Calculated properties

## BiZn2 [P6/mmm]
GGA-PBE results
density of states within about 0.2 eV of the Fermi energy: 0.416 states/eV per atom
mean Fermi speed: 11.33 10⁵ m/s

## Na3Cl2Br [I4/mmm], +1% biaxial strain in the (110) plane
GGA-PBEsol results
strain component in the direction normal to (110): -0.418 %

## Zn2TeSe [P-4m2]
GGA-PBE results
remark: doubtful
static k value: 11.8

## wurtzite SiGe [P63mc]
MACE-MPA-0 (machine-learned potential) results
bulk modulus K: 77 GPa

## hcp gold, -0.5% biaxial strain in the (11-20) plane
SevenNet-l3i5 (machine-learned potential) results
ΔE vs. the undeformed cell: 0.234 meV/atom
direction-averaged in-plane stress σip (positive for tension): -0.396 GPa

## B2NP [P-6m2]
PBE+D3(BJ) results
remark: without LO-TO splitting
ω_max(Γ): 1348 cm^-1

## ordered W0.5Mo0.5Se2 [P-6m2]
GW (G0W0@PBE) results
calculated smallest direct gap: 1.791 eV
lab value: W0.5Mo0.5Se2 (alloy, P63/mmc): smallest direct gap = 1.6 eV (80 K, reflectance)

## Sb2Se2Te [R-3m], +1% biaxial strain in the (0001) plane
HSE06 hybrid DFT results
calculated electronic band gap: 0.40 eV

## HfZr2C3 [P-3m1]
DFT-LDA results
density of states within about 0.2 eV of the Fermi energy: 0.150 states/eV per atom

## Pd3Pt4CoSi8 [Pm], +3.6% uniaxial strain along [100]
r2SCAN meta-GGA results
volume per atom: 14.7 Å^3/atom

## NiW [Pmm2]
r2SCAN meta-GGA results
remark: doubtful: it includes the strain energy of another functional's geometry
E_f: 0.15 eV/atom

## HfZr2S6, sheet, +1.5% uniaxial strain in its plane, at right angles to a shortest lattice vector
GGA-PBEsol results
calculated smallest direct gap: 1.150 eV

## rock-salt yttrium nitride [Fm-3m]
PET-MAD-S 1.6 (machine-learned potential) results
bulk modulus K: 149 GPa

## ordered Hf0.5Ti0.5O2 [P4/mmm]
revPBE results
remark: doubtful: it includes the strain energy of another functional's geometry
E_f: -2.81 eV/atom
lab value: HfTiO4 (orthorhombic alpha-PbO2 type, disordered, Pbcn): formation enthalpy = -2034 kJ/mol (powder, 298 K, oxide-melt solution calorimetry with tabulated oxide enthalpies)

## B2 TiPd [Pm-3m]
DFT-LDA results
density of states within about 0.2 eV of the Fermi energy: 1.612 states/eV per atom
mean Fermi speed: 3.442 10⁵ m/s

## WVZr [Imma]
MS2 results
density of states within about 0.2 eV of the Fermi energy: 1.147 states/eV per atom

## W4S5Se3 [Pm], Pm order with 35% unlike pairs
MACE-MPA-0+D3(BJ) (machine-learned potential) results
total energy with respect to the Pm configuration with 45% unlike-atom pairs: 0.319 meV/atom

## Ni2PtPd [P2/m]
SevenNet-0 (machine-learned potential) results
lowest optical-branch frequency at the BZ center (negative for an imaginary mode): 46.65 cm^-1

## ScYB2O6 [R-3], +2% biaxial strain in the (0001) plane
DFT-LDA results
average electron effective mass: 1.35 m₀

## 3R-molybdenum disulfide [R3m], +2.25% biaxial strain in the (0001) plane
GFN1-xTB (tight binding) results
remark: doubtful: it relaxed to a cell whose proportions differ from the given one's by over 8%
volume per atom: 18.5 Å^3/atom
lab value: unstrained MoS2 (R3m): volume = 17.73 Å³/atom (diffraction)

## MoWSe2Te2 [P21/m], +1.6% biaxial strain in the (001) plane, other dimensions held
PBE+D3(BJ) results
density of states within about 0.4 eV of the Fermi energy: 0.318 states/eV per atom
ΔE vs. the undeformed cell: 6.824 meV/atom
direction-averaged in-plane stress σip (positive for tension): 2.987 GPa

## Na2TaNbO6 [Amm2], +1.6% uniaxial strain along [010]
HSE06@PBE results
calculated electronic band gap: 4.14 eV

## InGaSeTe, sheet
rSCAN results
remark: doubtful
E_vac − E_CBM: 3.50 eV

## MoW2TaS8 [Pmm2], -3% uniaxial strain along [100], other dimensions held
r2SCAN+rVV10 results
mean NN distance: 2.403 Å
min. W–1NN distance: 2.399 Å
longest center-to-vertex distance in the W coordination polyhedron: 2.421 Å